Calculated properties

FeCoPdCu (Pmmm), +1.5% biaxial strain in the (001) plane
functional: PBEsol
longest distance from Pd to its first shell of neighbours: 2.632 Å
strain normal to the (001) plane: -1.614 %

InW3 (Fm-3m)
functional: revPBE
remark: doubtful: it includes the strain energy of another functional's geometry
energy of formation: 0.63 eV per atom

Mg5In3 (P3m1)
functional: PBEsol
energy of formation: -0.03 eV per atom

BaZrO3 (I4/mcm)
functional: rigid-ion Morse (force field)
volume: 14.8 Å³ per atom
lab value: BaZrO3 (Pm-3m): volume = 14.73 Å³/atom (diffraction)

Nb2Mo2SSe7 (P3m1)
functional: rev-vdW-DF2
lattice constant a: 3.362 Å
lattice constant c: 25.64 Å
density: 6.370 g/cm³
mean distance to the nearest neighbour: 2.551 Å

In2GaP3 (Imm2)
functional: optB88-vdW
remark: without LO-TO splitting
top optical phonon: 356 cm⁻¹

cinnabar-type CdTe (P3_221)
functional: r2SCAN
elastic constant C44: 19.38 GPa
Poisson's ratio (Hill average): 0.322
longitudinal speed of sound in a polycrystal: 3.312 km/s
transverse speed of sound in a polycrystal: 1.696 km/s
elastic Debye temperature: 179.2 K
lab value: CdTe (F-43m): Poisson's ratio = 0.4; CdTe (sphalerite, F-43m): Debye temperature = 158 K (best fit to thermal property data); CdTe (zincblende, F-43m): longitudinal speed of sound = 3.4 km/s (300 K), transverse speed of sound = 1.7 km/s (300 K)

KLaTi2O6 (Amm2)
functional: PBEsol
volume: 11.8 Å³ per atom

LaLuAl2O6 (I-42m)
functional: SevenNet-0 (machine-learned potential)
volume: 10.6 Å³ per atom

ordered CdS0.5Se0.5 (P3m1), P3m1 ordering, 50% unlike pairs
functional: PET-MAD-S 1.6 (machine-learned potential)
energy relative to the P3m1 order with 25% unlike pairs: 0.381 meV/atom

Sr2SnGeF8 (P4mm)
functional: r2SCAN+SOC
remark: doubtful
hole mass (harmonic mean over directions): 3.983 m_e

Mg2SSe (P3m1)
functional: revPBE+D3(BJ)
volume: 23.6 Å³ per atom

ordered Ge1.5Si1.5N4 (R3), uniaxial strain ε = +0.75% along [0001]
functional: PBE
volume: 10.7 Å³ per atom

Ta2NbRu3 (P4/mmm), under +1.5% shear between [100] and [001]
functional: revPBE
density of states within about 0.2 eV of the Fermi level: 0.742 states/eV per atom

KMgNiO6I (P312), +2.4% biaxial strain in the (0001) plane
functional: mBJ
largest spin moment on one atom: 1.821 μB

Cd4SnSiO8 (F-43m)
functional: SevenNet-0+D3(BJ) (machine-learned potential)
energy of formation: -1.55 eV per atom

GaAl2B3N6 (Cm), uniaxial strain ε = +1.5% along [010]
functional: PBE+D3(BJ)
mean electron mass: 0.59 electron masses

BaLaBi2Sb2 (Cm)
functional: PET-OMAD-S (machine-learned potential)
remark: without LO-TO splitting
top optical phonon: 122 cm⁻¹

Hg (P63/mmc)
functional: LDA
volume: 22.5 Å³ per atom
lab value: Hg (P21/c): volume = 45.13 Å³/atom (diffraction)

B2 LaMg (Pm-3m)
functional: PBE
remark: without LO-TO splitting
top optical phonon: 194 cm⁻¹

ordered BiTe0.5Se0.5 (P3m1), +1% biaxial strain parallel to (0001)
functional: PBE+D3(BJ)
volume: 31.5 Å³ per atom

Mg2ZnHgSTe3 (Pmm2), -1% biaxial strain parallel to (001)
functional: HSE06@PBE
calculated smallest direct gap: 1.396 eV

Sc3GaC (Pm-3m)
functional: PBE
shear modulus (Hill average): 85.65 GPa
Young's modulus (Hill average): 200.3 GPa
elastic constant C11: 230.4 GPa
elastic constant C12: 36.26 GPa
elastic constant C44: 78.79 GPa
Poisson's ratio (Hill average): 0.169

Bi2Sb4Se2Te7 (Cm), +3% biaxial strain in the (100) plane
functional: PBE+D3(BJ)
volume: 32.5 Å³ per atom

FeTaSe2Te2 (P-6m2)
functional: HSE03
calculated band gap: 0.00 eV

LiMg2Mn3O8 (R3m), at 15 GPa
functional: LDA
density of states within about 0.4 eV of the Fermi level: 0.200 states/eV per atom
spin polarisation near the Fermi level: -97.15 %
largest spin moment on one atom: 2.146 μB

M'-type LuTaO4
functional: MS2
remark: doubtful: it includes the strain energy of another functional's geometry
energy of formation: -3.36 eV per atom

Ba2SrTi3O9 (P-3m1)
functional: vdW-DF-C09
mean electron mass: 0.55 electron masses

TiVO4 (I-4m2)
functional: PBE
volume: 11.3 Å³ per atom

ScInAlN3 (Imm2), +1.6% uniaxial strain along [001]
functional: AM05
mean electron mass: 0.51 electron masses

K2FeNb5O15 (Cmmm)
functional: r2SCAN
largest spin moment on one atom: 4.110 μB

Hg3S2Se (P3m1), at 6 GPa
functional: PBE
calculated band gap: 0.00 eV